{"compound": "Heusler Ni2NbAl", "observed": "a = 5.976 Å (experimental value quoted from da Rocha et al.)", "method": "PBE+D3", "lattice constant a [Å]": 5.926}
{"compound": "perovskite rubidium cobalt trifluoride", "method": "r²SCAN+U", "volume [Å³ per atom]": 14.0}
{"compound": "C2 Ce1 Ni1", "space_group": "Amm2, No. 38", "method": "PBE0", "remark": "in its own antiferromagnetic order", "magnetic moment [μB per atom]": 0.00}
{"compound": "antifluorite dimagnesium silicide", "observed": "bulk modulus 57 GPa", "method": "SCAN", "bulk modulus [GPa]": 60}
{"compound": "tarapacaite (dipotassium chromate)", "method": "HSE06+D3", "calculated least direct gap [eV]": 4.67}
{"compound": "K3NaSn3Se8", "space_group": "P4/nbm", "method": "r²SCAN, corrected for spin-orbit coupling", "formation energy [eV per atom]": -0.92}
{"compound": "KEuGeS4", "space_group": "P21", "observed": "band gap 1.71 eV (monoclinic)", "method": "B3LYP", "calculated least direct gap [eV]": 1.19}
{"compound": "reedmergnerite (NaSi3BO8)", "observed": "bulk modulus 69 GPa (reedmergnerite, single crystal, high-pressure X-ray diffraction)", "method": "HSEsol, Reuss's bound, as under hydrostatic pressure", "bulk modulus [GPa]": 68}
{"compound": "NiPS3", "space_group": "C2/m", "observed": "optical gap 1.6 eV (monoclinic)", "method": "r²SCAN+D4", "calculated least direct gap [eV]": 1.64}
{"compound": "H3PO4", "space_group": "P21/c", "observed": "volume 10.06 Å³/atom (295 K, diffraction)", "method": "revTPSS", "remark": "it relaxed far from the starting structure", "volume [Å³ per atom]": 12.1}
{"compound": "Cs2 Hg1 Se2", "space_group": "Pbam, No. 55", "observed": "a = 8.185, b = 10.33, c = 4.711 Å (single crystal, 100 K, single-crystal X-ray diffraction, on the paper's own axes)", "method": "revTPSS", "lattice constant a [Å]": 8.340, "lattice constant b [Å]": 10.525, "lattice constant c [Å]": 4.804}
{"compound": "Au2 Zr1", "space_group": "I4/mmm, No. 139", "method": "BEEF-vdW", "spin moment of Zr [μB]": 0.12}
{"compound": "monoclinic copper monoxide", "space_group": "C2/c, No. 15", "observed": "cohesive energy 744.8 kJ/mol (standard enthalpy of atomisation at 298 K)", "method": "r²SCAN+rVV10", "cohesive energy [eV per atom]": 4.28}
{"compound": "Ru2Ge3", "space_group": "P-4c2", "system": "on the r2SCAN structure", "observed": "band gap 0.34 eV (tetragonal high-temperature phase, high-temperature phase, gap derived from resistivity, resistivity vs temperature)", "method": "HSE06 hybrid DFT", "calculated least direct gap [eV]": 0.78}
{"compound": "strontianite (SrCO3)", "space_group": "Pnma", "observed": "shear modulus 32 GPa (strontianite (aragonite type), single crystal, 298 K, from single-crystal stiffnesses, Brillouin spectroscopy)", "method": "HSEsol", "isotropic shear modulus [GPa]": 33.8, "isotropic Young's modulus [GPa]": 86.5, "isotropic Poisson's ratio": 0.282, "elastic constant C11 [GPa]": 78.0, "elastic constant C12 [GPa]": 34.9, "elastic constant C13 [GPa]": 45.3}
{"compound": "Bi2 Ge3 O9", "space_group": "P63/m, No. 176", "method": "PBE+D3", "isotropic shear modulus [GPa]": 31.3, "isotropic Young's modulus [GPa]": 77.3, "isotropic Poisson's ratio": 0.233, "elastic constant C11 [GPa]": 101, "elastic constant C12 [GPa]": 19.4, "elastic constant C13 [GPa]": 30.0}